Computed values

r2SCAN, on the structure from HSEsol, of the electrons alone, at long wavelengths predicts that CdGeNa2Se4 [I-4, no. 82] has a refractive index n (r2SCAN) of 2.200 and a r2SCAN birefringence of 0.029. r2SCAN, on the structure from r2SCAN, of the electrons alone predicts that cubic BP has a refractive index n (r2SCAN) of 2.957 and a r2SCAN birefringence of 0.000. Measurements on it find a refractive index of 2.98 (single crystal, Brewster angle at 778 nm). r2SCAN, on the structure from HSE06, of the electrons alone, at long wavelengths predicts that AlC2LiO6 [R-3, no. 148] has a refractive index n (r2SCAN) of 1.644 and a r2SCAN birefringence of 0.198. r2SCAN, on the structure from r2SCANh, of the electrons alone, at long wavelengths gives chalcostibite CuSbS2 [Pnma] a refractive index n (r2SCAN) of 3.412 and a r2SCAN birefringence of 0.181. r2SCAN, on the structure from r2SCAN, of the electrons alone gives BaBe3O4 [P-62c] a refractive index n (r2SCAN) of 1.784 and a r2SCAN birefringence of 0.022. r2SCAN, on the structure from r2SCAN, of the electrons alone, at long wavelengths gives zinc-blende GaP [F-43m, no. 216] a refractive index n (r2SCAN) of 3.060 and a r2SCAN birefringence of 0.000. Experiment gives it a refractive index of 3.452 (zinc blende, at 545 nm). r2SCAN, on the structure from r2SCANh, of the electrons alone, at long wavelengths gives BeScAlS4 [Pnma] a refractive index n (r2SCAN) of 2.366 and a r2SCAN birefringence of 0.108. r2SCAN, on the structure from r2SCAN+rVV10, of the electrons alone gives BLi3N2 [C2/m, no. 12] a refractive index n (r2SCAN) of 1.906 and a r2SCAN birefringence of 0.304.